Simulation summary

## FeS (space group Pnma)
PBE results
atomic volume: 12.0 Å³/atom
experiment: FeS (P-62c): volume 15.09 Å³/atom (diffraction)

## Li2Ni3F8 (space group R-3m)
rev-vdW-DF2 results
atomic volume: 11.3 Å³/atom